{"compound": "hexagonal RuB", "space_group": "P-6m2", "method": "PET-MAD-S 1.6 (machine-learned potential)", "volume per atom [Å^3/atom]": 10.0}
{"compound": "Ba2Cu2Cd2S5", "space_group": "C2/m", "method": "HSE06", "volume per atom [Å^3/atom]": 23.4}
{"compound": "spinel Mg2GeO4", "method": "SevenNet-0 (machine-learned potential)", "volume per atom [Å^3/atom]": 10.4, "experiment": "volume = 10.01 Å³/atom (diffraction)"}
{"compound": "tetragonal WSiSe", "space_group": "P4/nmm", "method": "r²SCAN+rVV10", "volume per atom [Å^3/atom]": 17.5}
{"compound": "orthorhombic CsTlAg2Br4", "space_group": "I222", "method": "GGA-PBEsol", "volume per atom [Å^3/atom]": 34.0}
{"compound": "rhombohedral Hg4PbSe2Te3", "space_group": "R3m", "method": "MACE-MPA-0 (machine-learned potential)", "volume per atom [Å^3/atom]": 36.8}
{"compound": "monoclinic Mn3SO8", "space_group": "P2", "method": "GGA-PBEsol", "remark": "not the ground state", "volume per atom [Å^3/atom]": 8.9}
{"compound": "tetragonal ZnSnSb2", "space_group": "I-42d", "system": "uniaxial [110] strain of +1.6%", "method": "r²SCAN", "volume per atom [Å^3/atom]": 31.8}
{"compound": "C15 ScNi2", "system": "at 10 GPa", "method": "GGA-PBEsol", "volume per atom [Å^3/atom]": 12.5, "experiment": "ScNi2 (Fd-3m) at ambient pressure: volume = 13.84 Å³/atom (diffraction)"}
{"compound": "Cu3Au-type ScIr3", "system": "at 2 GPa", "method": "r²SCAN", "volume per atom [Å^3/atom]": 14.9}
{"compound": "orthorhombic PbGe2Si5", "space_group": "Pmm2", "system": "at 6 GPa", "method": "r²SCAN+rVV10", "volume per atom [Å^3/atom]": 21.4}
{"compound": "triclinic C2H6N10S2", "space_group": "P-1", "method": "PBEsol+D3(BJ)", "volume per atom [Å^3/atom]": 10.2}
{"compound": "C10H4Br2N4S4", "space_group": "P21/c", "method": "rVV10", "volume per atom [Å^3/atom]": 14.9, "experiment": "volume = 15.41 Å³/atom (296 K, diffraction)"}
{"compound": "tetragonal MgAg2MoSe4", "space_group": "I-4", "method": "AM05", "remark": "not the ground state", "volume per atom [Å^3/atom]": 25.7}
{"compound": "orthorhombic CoNiPt2", "space_group": "Pmm2", "method": "PET-OMat-S (machine-learned potential)", "volume per atom [Å^3/atom]": 13.4}
{"compound": "trigonal MgHg2Zn3Te6", "space_group": "P3m1", "system": "-3.6% equibiaxial strain in (10-10)", "method": "r²SCAN", "volume per atom [Å^3/atom]": 30.5}